First-principles data

NbPt2Si3 (space group Pmc21), As substituting for Si (next to 1 Nb, 5 Pt and 2 Si), 1 in 12 by DFT-PBEsol -> a-axis length 3.580 angstrom, b 9.268 angstrom, lattice constant c 5.497 angstrom, avg. dopant–NN distance (8 neighbors) 2.658 angstrom, per-atom volume change ΔV/V_0 0.781 %
TiO2, (110) film, about 10 Å thick, with S for the outermost O by DFT-PBE -> largest single-site spin moment (m_max) 0.264 Bohr magnetons
Ca, (110) film, about 14 Å thick, with Mg for the outermost Ca by DFT-PBEsol -> average DOS within approximately ±0.2 eV of the Fermi level 1.080 states/eV per atom
Zr2Se3S (space group No. 8), sheet, 1 layer thick by PET-OMat-S+D3(BJ) (machine-learned potential) -> cleavage energy 0.43 J/m²
Cr, (111) film, t ≈ 11 Å, outermost Cr atoms replaced with Fe by rVV10 (remark: doubtful) -> electron work function 4.56 eV
InAlGa2O6 (space group R3) by DFT-r2SCAN -> Debye temperature Θ_D from the average sound velocity 607.3 K
SnSb (tin antimonide) (space group No. 119), (100)-oriented surface, 14.9 Å thick layer by DFT-PBEsol -> ⟨d_NN⟩ 3.019 angstrom, extent of the slab's atomic coordinates along the surface normal 11.98 angstrom, minimum atomic pair distance r_min 3.006 angstrom
hcp Hf (space group P63/mmc), (10-10) surface, 8.3 Å film by DFT-r2SCAN -> average DOS within approximately ±0.2 eV of the Fermi level 1.337 states/eV per atom
beta-NaFeO2-type LiInSe2(010) surface, 12.6 Å thick layer by PET-OMAD-S (machine-learned potential) -> surface energy 0.40 J/m²
Si2N2O(110) surface (space group No. 36), 18.9 Å thick layer by PBE+D3(BJ) -> ionization energy 6.70 eV
BaPbHfSnO6 (space group No. 82) by SevenNet-0 (machine-learned potential) -> ω_max(Γ) of the simulation cell 729.7 1/cm
GaBP2(11-20) surface (space group No. 160), 5.2 Å thick layer by DFT (LDA) -> ⟨d_NN⟩ 2.019 angstrom, extent of the slab's atomic coordinates along the surface normal 4.210 angstrom, minimum atomic pair distance r_min 1.917 angstrom
RuCo3Al4 (space group P4/mmm), neutral Co-on-Al antisite (8-fold site), 32-atom cell by DFT-PBEsol -> average outward relaxation of the first-neighbor shell around the defect -0.019 angstrom, maximum atomic displacement in the host lattice 0.039 angstrom
AlBr3 (aluminum bromide) (space group No. 12), sheet, 1 layer thick by r2SCAN+rVV10 -> calculated bandgap 4.68 eV
Pb2STe(11-20) surface (space group No. 166), 4.4 Å thick layer by DFT-PBEsol -> ⟨d_NN⟩ 2.774 angstrom, extent of the slab's atomic coordinates along the surface normal 2.261 angstrom, minimum atomic pair distance r_min 2.693 angstrom
BaSrO4 (barium strontium oxide) (space group No. 31), (100)-oriented surface, 7.6 Å thick layer by DFT-PBEsol -> ⟨d_NN⟩ 1.848 angstrom, extent of the slab's atomic coordinates along the surface normal 5.114 angstrom, minimum atomic pair distance r_min 1.484 angstrom
rutile GeO2(001) surface (space group No. 136), 8.7 Å thick layer by MS2 -> calculated bandgap 0.74 eV [experiment: bulk GeO2 (rutile, P42/mnm): band gap 4.68 eV (10 K, optical absorption)]
CaSrZr2O6 (space group Amm2) by MACE-MPA-0 (machine-learned potential) -> mean atomic volume 14.9 Å^3/atom
BiSbTe3 (space group No. 11), sheet, 1 layer thick by HSE06@PBE -> EA 4.03 eV
CsCl-type CrFe by PET-OMat-S (machine-learned potential) -> mean atomic volume 11.3 Å^3/atom
MoGeSi (space group I4mm), (110) surface, 4.6 Å film by WC -> electron work function 4.33 eV
Hf5SiN8 (space group No. 216), neutral Hf vacancy (4-fold site), relative to the pure elements, supercell of 28 atoms by DFT (LDA) (remark: doubtful: it includes the strain energy of another functional's geometry) -> defect formation enthalpy ΔH_f 12.42 eV
Li3Sb (lithium antimonide) (space group No. 194), (11-20)-oriented surface, 4.6 Å thick layer by PBE+D3 (remark: doubtful: it includes the strain energy of another functional's geometry) -> surface energy 0.69 J/m²
3R-MoS2, sheet, 4L by DFT (LDA) (remark: doubtful) -> EA 4.44 eV [experiment: MoS2 (P63/mmc): electron affinity 4 eV]